Q: What does MACE-MPA-0 (machine-learned potential) give for SrPbZrHfO6 [I-4]?
A: The volume is 14 Å³ per atom.

Task: estimate the CHGNet 0.3.0+D3(BJ) (machine-learned potential) result for 2H β-gallium selenide (+1.2% biaxial strain in the (0001) plane).
Answer: volume 24 Å³ per atom
Experiment gives unstrained GaSe (P63/mmc) a volume of 24.24 Å³/atom (diffraction).

Task: estimate the PET-OMat-S (machine-learned potential) result for CaAl2Si2-type Cd2BaAs2.
Answer: volume 28 Å³ per atom

Task: estimate the DFT (PBE) result for PtPdSi [P-43m].
Answer: volume 16 Å³ per atom

Task: estimate the r²SCAN+rVV10 result for tetragonal Na2K2OI2 [I4/mmm].
Answer: volume 30 Å³ per atom

Task: estimate the rev-vdW-DF2 result for orthorhombic VTa2Ti3N6 [Amm2].
Answer: volume 10 Å³ per atom

Q: What does PET-OMat-S (machine-learned potential) give for hexagonal InCuAgNi3 [P-6m2] (at 2.5 GPa)?
A: The volume is 14 Å³ per atom.

Q: What does CHGNet 0.3.0 (machine-learned potential) give for trigonal VZrHfO6 [P3m1]?
A: The volume is 11 Å³ per atom.

Task: estimate the DFT (PBEsol) result for K5AgSe3 [P-62m] (+0.75% biaxial strain in the (0001) plane).
Answer: volume 36 Å³ per atom

Task: estimate the PET-OMAD-S (machine-learned potential) result for AlIn2Ga3N6 [Cm] (+0.5% uniaxial strain along [100]).
Answer: volume 13 Å³ per atom

Q: What does PET-OMAD-S (machine-learned potential) give for cubic RbAu (rubidium auride) [Pm-3m]?
A: The volume is 33 Å³ per atom.
Experimentally, it has a volume of 34.64 Å³/atom (diffraction).

Q: What does MACE-MPA-0 (machine-learned potential) give for CuCo [P-6m2]?
A: The volume is 11 Å³ per atom.

Q: What does DFT (PBEsol) give for SnGe3O8 [Immm] (-2.4% uniaxial strain along [010])?
A: The volume is 10 Å³ per atom.

Task: estimate the SevenNet-0 (machine-learned potential) result for tetragonal Hf2SrPbO6 [P4/mmm].
Answer: volume 14 Å³ per atom

Q: What does vdW-DF-C09 give for GeS [F-43m]?
A: The volume is 28 Å³ per atom.
Experimentally, GeS (Pnma) has a volume of 20.48 Å³/atom (diffraction).

Task: estimate the DFT (PBE) result for trigonal AlGaN2 [P3m1] (P3m1 order with 25% unlike pairs).
Answer: volume 11 Å³ per atom

Q: What does DFT (PBEsol) give for orthorhombic TiHfSr2O6 [Pmm2] (-3% biaxial strain in the (100) plane)?
A: The volume is 12 Å³ per atom.

Task: estimate the PET-OMat-S (machine-learned potential) result for rhombohedral SnCdFe3 [R3m] (-0.75% biaxial strain in the (0001) plane).
Answer: volume 16 Å³ per atom

Task: estimate the SevenNet-l3i5 (machine-learned potential) result for tetragonal Fe2ZnSr3O6 [P4/mmm].
Answer: volume 14 Å³ per atom

Task: estimate the SevenNet-l3i5 (machine-learned potential) result for willemite-II silicon nitride (at 6 GPa).
Answer: volume 10 Å³ per atom
In experiments on Si3N4 (P63/m) at ambient pressure, the volume is 10.39 Å³/atom (200 K, diffraction).

Q: What does DFT (PBE) give for monoclinic Cu3BrI2 [Cm] (Cm order)?
A: The volume is 27 Å³ per atom.

Q: What does DFT (PBEsol) give for Hf2Zr3Pb [P-6m2]?
A: The volume is 23 Å³ per atom.

Q: What does DFT (PBEsol) give for rhombohedral CoPdSe2 [R-3m] (+2.4% biaxial strain in the (0001) plane)?
A: The volume is 18 Å³ per atom.

Q: What does DFT (PBEsol) give for cubic Ag6Mo [Fm-3m]?
A: The volume is 19 Å³ per atom.

Task: estimate the DFT (PBE) result for hexagonal SrNaP [P-62m] (+0.5% biaxial strain in the (0001) plane).
Answer: volume 26 Å³ per atom

Task: estimate the PET-MAD-S 1.6 (machine-learned potential) result for CuAu-ordered GaInSb2.
Answer: volume 32 Å³ per atom

Q: What does DFT (PBE) give for NiSi2 [Fm-3m]?
A: The volume is 13 Å³ per atom.
As measured, it has a volume of 13.17 Å³/atom (diffraction).

Q: What does DFT (PBEsol) give for rhombohedral CoFe8Mn3 [R32]?
A: The volume is 10 Å³ per atom.

Q: What does DFT (PBE) give for B2 TiRu [Pm-3m]?
A: The volume is 15 Å³ per atom.
Measurements on it find a volume of 14.42 Å³/atom (diffraction).

Task: estimate the PBE+D3(BJ) result for tetragonal Pb2RbI5 [I4/mcm] (+2.25% biaxial strain in the (110) plane).
Answer: volume 40 Å³ per atom

Q: What does DFT (PBEsol) give for orthorhombic GaPO4 (gallium phosphate) [Pnma]?
A: The volume is 11 Å³ per atom.
In the lab, GaPO4 (P3121) shows a volume of 12.60 Å³/atom (173 K, diffraction).

Task: estimate the DFT (PBE) result for tetragonal AlCo2Y2As [P4mm].
Answer: volume 18 Å³ per atom